Formula & Symmetry & Case & Theory & Remark & Result & measured \\
\hline
tetragonal strontium lanthanum gallium oxide SrLaGaO$_{4}$ & I4mm & (110) in-plane biaxial strain of +1.5% & vdW-DF-cx & - & atomic volume 13.6 Å³ per atom & - \\
orthorhombic barium lead titanium oxide BaPbTi$_{2}$O$_{6}$ & Pmm2 & (100) in-plane biaxial strain of -3% & MACE-MPA-0 (machine-learned potential) & - & total energy per atom referenced to zero strain 9.946 meV/atom; mean biaxial stress (tension positive) -4.137 GPa & - \\
aluminum sulfide AlS & - & sheet & optB88-vdW & - & EA 4.04 eV & - \\
trigonal ordered In$_{0.5}$Al$_{0.5}$N & P3m1 & (0001) in-plane biaxial strain of -0.75% & DFT (LDA) & without LO-TO splitting & highest-frequency Γ mode without LO–TO splitting 730 cm⁻¹ & - \\
hexagonal InN & - & (0001) in-plane biaxial strain of +0.8% & DFT (LDA) & - & ε$_{⊥}$ (normal to the (0001) plane) -0.635 % & - \\
ZB GaAs & - & +1.6% axial strain in the [110] direction & rSCAN & without LO-TO splitting & highest-frequency Γ mode without LO–TO splitting 272 cm⁻¹ & unstrained GaAs (F-43m): highest zone-centre phonon = 269.1 cm⁻¹ (polycrystal, 295 K, micro-Raman) \\
trigonal ordered Mg$_{0.25}$Cd$_{0.25}$Zn$_{0.5}$Se & P3m1 & - & revPBE+D3(BJ) & - & hole effective mass (harmonic mean over directions) 0.424 m0 & - \\
Zr2CN & Pnma & - & PET-MAD-S 1.6 (machine-learned potential) & - & heat of formation -1.42 eV/atom & - \\